Calculations on tetragonal CsCo2Se2 (space group I4/mmm, No. 139) with DFT-PBEsol yield a DOS within ~0.2 eV of EF of 0.829 states/eV per atom, a spin polarization around the Fermi energy of 38.94 %, a maximum local spin moment of 0.766 μB, a MAE (positive for easy axis) of -0.180 meV atom⁻¹, a magnetocrystalline anisotropy energy density (positive for an easy axis) of -1.374 MJ/m³ and an orbital magnetic moment μL of the most magnetic species of 0.018 μB. In experiments on it, the ordered moment is 0.772 μB (single crystal, for Co, 10 K, single-crystal neutron diffraction).

Calculations on BaAg2 (space group Cmmm) with DFT-r2SCAN yield a formation energy of -0.29 eV/atom.

With BEEF-vdW, we obtain for Tl3WO3F3 (space group R3) (at 4 GPa) a hole effective mass mh* harmonically averaged over directions of 2.153 mₑ.

Calculations on hexagonal diamond Si (space group P6_3/mmc, No. 194) with PET-MAD-S 1.6 (machine-learned potential) (remark: without LO-TO splitting) yield an ω_max(Γ) of 509 1/cm. Experiment gives it a highest zone-centre phonon of 516 cm⁻¹ (4-layer polytype, powder, Raman at room temperature).